DFT results

C20H18N4 (space group P-1) / BEEF-vdW / average volume per atom 10.4 Å³ per atom [experimental value: volume 9.66 Å³/atom (110 K, diffraction)]
CoPtAgCu (space group Pmm2) / r2SCAN+rVV10 / D(E) averaged from about 0.2 eV below to about 0.2 eV above E_F 0.537 states/eV per atom / mean magnitude of the group velocity on the Fermi surface 4.861 10⁵ m/s / spin polarization around the Fermi energy -43.13 % / maximum spin magnetic moment on a single atom 2.177 Bohr magnetons
MgPt2 (space group Fd-3m) / EAM (force field) / longitudinal wave speed c_L in a polycrystal 4.113 km s⁻¹ / S-wave velocity of the polycrystalline material 1.928 km s⁻¹ / Debye characteristic temperature from elastic data 253.3 K
MgCd5S4Te2 (space group P3m1) / DFT-r2SCAN / conduction-band effective mass 0.14 mₑ
AlMn2Ni3S8 (space group R-3m) / DFT-r2SCAN / net spin moment 0.47 μB/atom
Al3B3Ga2P8 (space group P-6m2) / rev-vdW-DF2 / average volume per atom 17.1 Å³ per atom
dehydroxylated pyrophyllite (Al2Si4O11) (space group P-1) / rev-vdW-DF2 / theoretical E_gap 4.06 eV
Al4As3In2N3 (space group Cm) / PET-OMAD-S (machine-learned potential) / bulk modulus 95 GPa
BiFeGa2O6 (space group R3) / DFT-r2SCAN (remark: not the ground state) / bulk modulus 173 GPa
CBr3F (space group Pnma), at 6 GPa / DFT (LDA) (remark: doubtful) / conduction-band effective mass 2.67 mₑ
AlNaTe2 (space group P-3m1) / mTASK / hole effective mass (harmonic mean over directions) 0.395 mₑ
HfO8P2Sr (space group P-3m1) / DFT-HSE06 / theoretical E_gap 6.06 eV
Cl6CsInPb (space group P312) / DFT-r2SCAN / average volume per atom 37.1 Å³ per atom
As2Cd2Sr (space group P-3m1) / GW (G0W0 from PBE) / theoretical direct band gap 0.613 eV
CGeSn (space group Ima2) / DFT-HSE06 / formation energy 0.75 eV/atom
CGe2Si7 (space group Imm2), shear strain of +3% between the [010] and [100] directions / DFT-PBEsol / E_strained − E_unstrained 2.492 meV atom⁻¹ / shear stress τ 1.456 GPa
O8PtSe2 (space group C2/m), lattice fixed to that of PtS2O8 / DFT-HSE06 / theoretical direct band gap 3.694 eV
niobium dioxide (space group C2/m) / DFT-HSE06 / Hill-averaged shear modulus G_H 62.67 GPa / isotropic Young's modulus in the Voigt–Reuss–Hill (VRH) scheme 168.9 GPa / relative energy vs. the I41/a polymorph 40.90 meV atom⁻¹ / Poisson's ratio (Hill) 0.348 / longitudinal wave speed c_L in a polycrystal 7.218 km s⁻¹ / S-wave velocity of the polycrystalline material 3.487 km s⁻¹ [experimental value: NbO2 (tetragonal, I41/a): shear modulus 97.19 GPa (296 K, Hill average from single-crystal constants, ultrasonic pulse), Poisson's ratio 0.318 (298 K, Hill average from single-crystal constants, ultrasonic pulse), longitudinal speed of sound 7.832 km/s (296 K, Hill average from single-crystal constants, ultrasonic pulse), transverse speed of sound 4.069 km/s (298 K, Hill average from single-crystal constants, ultrasonic pulse)]
PtS6SnTa (space group P3m1) / r2SCAN+rVV10 / density 6.157 g/cm^3 / ⟨d_NN⟩ 2.474 Å / lattice parameter a 3.527 Å / c-axis length 17.20 Å / mean bond length between the Ta site and its 6 nearest neighbours 2.500 Å
GeSe4SrZn (space group Ama2) / DFT-r2SCAN / theoretical E_gap 1.85 eV
Ag2Bi2LiRb3 (space group Pm) / DFT-PBEsol / hole effective mass (harmonic mean over directions) 1.408 mₑ / Hill-averaged shear modulus G_H 5.64 GPa / isotropic Young's modulus in the Voigt–Reuss–Hill (VRH) scheme 15.15 GPa / Poisson's ratio (Hill) 0.343 / longitudinal wave speed c_L in a polycrystal 2.110 km s⁻¹
rutile vanadium dioxide, [110] axis strained uniaxially by -2.25% / DFT-r2SCAN / lattice parameter a 4.487 Å / c-axis length 2.853 Å / density 4.795 g/cm^3 / ⟨d_NN⟩ 1.898 Å / shortest O–X distance (X in the first shell) 1.884 Å / longest O bond length in the first coordination shell 1.926 Å [experimental value: unstrained VO2 (rutile type, P42/mnm): a = 4.55, c = 2.87 Å; unstrained VO2 (tetragonal, P42/mnm): density 4.65 g/cm³ (theoretical density)]
TaV7 (space group I4/mmm) / PET-MAD-S 1.6 (machine-learned potential) / average volume per atom 14.2 Å³ per atom
AgNi6Rh (space group P4/mmm) / PET-OMat-S (machine-learned potential) / formation energy 0.11 eV/atom